In the lab, AlMnGe (P4/nmm) shows an ordered moment of 1.4 μB (powder, for Mn, neutron diffraction). We ran r2SCAN+rVV10 on Cu2Sb-type AlMnGe [P4/nmm] and found that its D(E) averaged from about 0.4 eV below to about 0.4 eV above EF is 0.335 states/eV per atom, its DOS spin polarization near EF is 33.68 % and its largest atomic spin magnetic moment is 2.581 μB. We ran BEEF-vdW on a (001) film of MoCoNi2 (about 8 Å thick ({0001} on the underlying hexagonal axes), with Ag for the outermost Co) and found that its calculated band gap is 0.00 eV. We ran r2SCAN+D3(BJ)-ATM on an isolated sheet of Mo5S6Se4 [Cm] (1 layer thick) and found that its E_vac − E_VBM is 5.87 eV. We ran r2SCAN+SOC on a neutral Sn monovacancy in SnGa2Au5La [P4/mmm] (36-atom cell, μi = μi(pure element)) (remark: doubtful: it includes the strain energy of another functional's geometry) and found that its defect formation energy is 0.52 eV. We ran BEEF-vdW on a (10-10)-oriented InTiHfN surface [P-3m1] (8.2 Å thick film) and found that its calculated band gap is 0.00 eV. When a Li-for-Pd substitution in Pd2Ti [I4/mmm] (1/18 substitution) is calculated with rVV10 (remark: doubtful: it includes the strain energy of another functional's geometry), the substitutional energy is 0.33 eV. When In5Pt [C2/m] is calculated with GGA-PBEsol, the D(E) averaged from about 0.4 eV below to about 0.4 eV above EF is 0.257 states/eV per atom. We ran PET-OMat-S (machine-learned potential) on Cd substituting for In (next to 3 As and 1 Sb) in In3GaAsSb3 [R3m] (1 in 12) and found that its substitutional energy is 0.35 eV. We ran GGA-PBEsol on a (100)-oriented BiSnAu2 surface [Pmmn] (11.0 Å thick film) and found that its work function is 4.40 eV. When MoNb7 [P4/mmm] is calculated with mBEEF, the D(E) averaged from about 0.4 eV below to about 0.4 eV above EF is 1.250 states/eV per atom. We ran GGA-PBEsol on a neutral Sc monovacancy (site 4 of 5) in AlSc5YN7 [Cm] (42-atom cell, μi = μi(pure element)) and found that its defect formation energy is 9.44 eV. When CoHgC4N4Se4 [I-4] is calculated with PBEsol+SOC, the largest atomic spin magnetic moment is 2.415 μB and the maximum magnitude of the site-projected orbital moment is 0.149 μB. We ran r²SCAN on a neutral Sr monovacancy (site 2 of 2) in Cu4Sr3As4 [P-3m1] (33-atom cell, μi = μi(pure element)) and found that its defect formation energy is 3.98 eV. When Fe2TiZr3As3 [Amm2] is calculated with GGA-PBEsol, the mean atomic volume is 15.7 Å^3/atom. We ran HSE06+D3(BJ) on a neutral Se monovacancy (site 4 of 5) in Ga2In6Te3Se5 [P3m1] (supercell of 48 atoms) and found that its calculated widest DOS gap near the Fermi level EF is 0.584 eV and its calculated occupied-unoccupied gap is 0.584 eV. We ran r2SCAN+rVV10 on a N-for-O substitution (site 1 of 3) in RuO2 [C2/m] (1/24 substitution) (remark: doubtful: it includes the strain energy of another functional's geometry) and found that its substitutional energy is 2.27 eV. We ran vdW-DF-cx on a sheet of ZrSnSe4 [P2/m] (1 layer) and found that its work function is 6.07 eV. When Fe6Co [R-3m] is calculated with PBEsol+DMFT, the calculated band gap is 0.00 eV. We ran HSE06+D3 on an isolated sheet of GaInSe2 [C2/m] (2-layer) and found that its calculated band gap is 2.11 eV. We ran DFT-LDA on a (101)-oriented SnV8 surface [I4/mmm] (8.6 Å thick film) and found that its calculated band gap is 0.00 eV. We ran HSE03 on a B-for-C substitution in AuIrSr2C [P4/mmm] (1/6 substitution) and found that its D(E) averaged from about 0.4 eV below to about 0.4 eV above EF is 0.303 states/eV per atom. When SnAu5Ag3 [Imm2] is calculated with r²SCAN, the crystallographic density Dx is 14.57 g cm⁻³, the mean NN distance is 2.886 Å, the mean separation ⟨d⟩ between silver and its 12 closest neighbors is 2.932 Å and the mean separation ⟨d⟩ between gold and its 12 closest neighbors is 2.951 Å. We ran PBEsol+U on a (001)-oriented V2SrO6 surface [C2/c] (11.2 Å thick film) (remark: doubtful: it includes the strain energy of another functional's geometry) and found that its surface energy is 0.52 J/m2. When a (010)-oriented Sn2CaK2S4 surface [C2/m] (8.1 Å thick film) is calculated with r2SCAN+rVV10, the E_vac − E_VBM is 4.63 eV. When a Te-for-S substitution in LaAsS [Pnma] (1/8 substitution) is calculated with r²SCAN, the a-axis lattice constant is 18.08 Å, the length of lattice vector b is 4.000 Å, the unit-cell parameter c is 4.114 Å, the mean distance between the dopant and its 5 nearest neighbours is 3.070 Å and the lattice volume change on a per-atom basis is 3.052 %. When a neutral C monovacancy in CuSc4C2Sb [P-6m2] (32-atom cell, μi = μi(pure element)) is calculated with HSE (remark: doubtful: it includes the strain energy of another functional's geometry), the defect formation energy is 2.00 eV. We ran GGA-PBEsol on a (001)-oriented Cu2Au surface [I4_1/amd] (17.2 Å thick film) and found that its work function is 4.96 eV. We ran DFT-LDA on a neutral S vacancy (next to 1 Ca and 5 Pb) in CaPb4S5 [I4/m] (30-atom cell, from the pure elements) and found that its defect formation energy is 2.66 eV. Measurements on bulk NaCl (Fm-3m) find a band gap of 8.97 eV. When a (001)-oriented NaCl surface (14.0 Å thick film) is calculated with MS2, the calculated band gap is 5.76 eV. When a Bi-for-Se substitution (next to 1 Ta and 2 W) in WNbTa2Se8 [Pmm2] (1/16 substitution) is calculated with r2SCAN+rVV10, the D(E) averaged from about 0.4 eV below to about 0.4 eV above EF is 0.541 states/eV per atom. We ran WC on neutral antisite Sc on the Bi sublattice in Bi3ScBa4O12 [Im-3m] (supercell of 40 atoms) and found that its D(E) averaged from about 0.4 eV below to about 0.4 eV above EF is 0.081 states/eV per atom. When Ru4TiGe3 [Pmmm] is calculated with MACE-MPA-0 (machine-learned potential), the bulk modulus B is 246 GPa.